DFT results

Compound	Symmetry	System	Theory	Remark	Result	measured
BiTi2SbO6	Cm	-	PET-OMat-S (machine-learned potential)	-	min. optical phonon freq. at Γ (imag. as negative) 37.63 cm⁻¹	-
B2 NiGa	No. 221	-	PBE+rVV10L	without LO-TO splitting	ω_max(Γ) 206 cm⁻¹	-
Ba2InSbSe5	Cmc21	+2.25% uniaxial strain along [001], other dimensions held	PBEsol	-	elastic strain energy 2.307 meV per atom; uniaxial stress σ (positive in tension) 1.167 GPa	-
Ge2Bi2Te5	R3m	-	PET-OMAD-S (machine-learned potential)	doubtful: it includes the strain energy of another functional's geometry	ΔHf -0.14 eV/atom	Ge2Bi2Te5 (P-3m1): formation enthalpy -210 kJ/mol (powder, 298 K, EMF of concentration cells)
tin dioxide	No. 152	-	MACE-MPA-0 (machine-learned potential)	without LO-TO splitting	ω_max(Γ) 664 cm⁻¹	SnO2 (rutile, P42/mnm): highest zone-centre phonon 776 cm⁻¹ (single crystal, B2g, Raman)
CdSiCS	No. 156	-1.5% uniaxial strain along [0001], other dimensions held	PBEsol	-	harmonic average of the effective mass of holes over crystal directions 0.485 m_0; elastic strain energy 3.837 meV per atom; uniaxial stress σ (positive in tension) -5.139 GPa	-
corundum-type indium oxide	-	-	r2SCAN+rVV10	-	ΔHf -1.92 eV/atom	formation enthalpy -925.92 kJ/mol (α, 298 K)
tetragonal silicon disulfide	-	-	PBEsol	without LO-TO splitting	ω_max(Γ) 542 cm⁻¹	SiS2 (bulk chain structure of edge-sharing tetrahedra, Ibam): highest zone-centre phonon 630 cm⁻¹ (Raman)
HfZrCo6B	P4mm	-2.4% biaxial strain in the (100) plane	PBE	-	volume 11.7 Å³/atom	-
hafnium titanate	No. 65	-	GW (G₀W₀@PBE)	-	computed direct band gap 3.876 eV	-
MnPtAgPb	P-42m	-	SevenNet-0 (machine-learned potential)	-	highest Gamma-point phonon wavenumber of the calculated cell 157.6 cm⁻¹; total energy with respect to the F-43m-ordered phase 27.10 meV per atom	-
NbZrSi2O8	No. 119	+3% biaxial strain in the (110) plane, other dimensions held	PBE	-	average DOS within approximately ±0.4 eV of the Fermi level 0.259 states/eV per atom	-
ScInN2	No. 8	-3.6% uniaxial strain along [100]	PBEsol	-	volume 11.8 Å³/atom	-
AuCuFe2P2	No. 115	on the lattice of AuCuFe2As2	PBE	-	average DOS within approximately ±0.2 eV of the Fermi level 0.975 states/eV per atom; electron spin polarization in an energy window around EF -53.10 %; maximum local spin moment 2.316 μ_B	-
ScAl2N3	No. 8	on the lattice of GaAl2N3	PBE	doubtful	harmonic average of the effective mass of holes over crystal directions 4.325 m_0	-
GaAl3PSbAs2	No. 38	+3.6% biaxial strain in the (001) plane, other dimensions held	r2SCAN+D4	-	computed direct band gap 0.891 eV	-